DFT results

When HfZrO₄ (HZO) [Pc] (biaxially strained by -1.5% in the (001) plane) is calculated with PBEsol, the average volume per atom is 10.9 Å^3/atom. We ran EAM (force field) on CoAg [Pm3̄m] and found that its average volume per atom is 14.2 Å^3/atom. When Mn₂CuNiIn₈ [P422] is calculated with PBE, the average volume per atom is 20.3 Å^3/atom. When Li₂Ga₅ [P4/mbm] is calculated with PET-OMAD-S (machine-learned potential), the average volume per atom is 16.1 Å^3/atom. When InGaN₂ [R3m] is calculated with GFN1-xTB (tight binding), the average volume per atom is 14.9 Å^3/atom. When Ti₃Pt₂CuAl₆ [Imm2] is calculated with PET-OMAD-S (machine-learned potential), the average volume per atom is 14.8 Å^3/atom. We ran LDA on ScInAlN₃ [Cm] (Cm ordering, 29% unlike pairs) and found that its average volume per atom is 12.8 Å^3/atom. When alpha-Ti [P63/mmc] (-0.8% biaxial strain in the (0001) plane) is calculated with GFN1-xTB (tight binding), the average volume per atom is 18.1 Å^3/atom. As measured, unstrained Ti (P63/mmc) has a volume of 17.66 Å³/atom (diffraction).